1. ScAgBr4 [P2/m, no. 10], under uniaxial strain of -0.8% in the [001] direction: PET-MAD-S 1.6+D3(BJ) (machine-learned potential) strain energy per atom 0.218 meV/atom, uniaxial stress σ (positive in tension) -0.301 GPa
2. CsAu3O2 [P-3m1, no. 164], (10-10)-plane biaxial strain: -2.25%: PET-MAD-S 1.6 (machine-learned potential) (remark: doubtful: it relaxed to a cell whose proportions differ from the given one's by over 8%) mean atomic volume 24.6 Å3/atom
3. La2FeTl10 [I4/mmm, no. 139]: PBE calculated k-mesh bandgap (can be wider than the actual bandgap, values under 0.1 eV given as 0) 0.00 eV
4. beta-Fe2PO5, under uniaxial strain of -0.8% in the [001] direction: MACE-MPA-0 (machine-learned potential) mean atomic volume 11.6 Å3/atom; vs experimental value: unstrained Fe2PO5 (I41/amd): volume 11.13 Å³/atom (17 K, diffraction)
5. BaYCr3O7 [Cmm2]: PBE+U mean atomic volume 14.7 Å3/atom
6. CoFe [Cmmm]: PBEsol mean atomic volume 10.9 Å3/atom; vs experimental value: CoFe (Pm-3m): volume 11.66 Å³/atom (diffraction)
7. GaBP2 [R3m]: PBEsol CBM effective mass 0.31 m_0
8. Al3PAsSb [P3m1, no. 156]: LDA G_H 39.96 GPa, modulus of elasticity (Hill average) 100.8 GPa, C11 129.8 GPa, C12 42.64 GPa, C13 36.18 GPa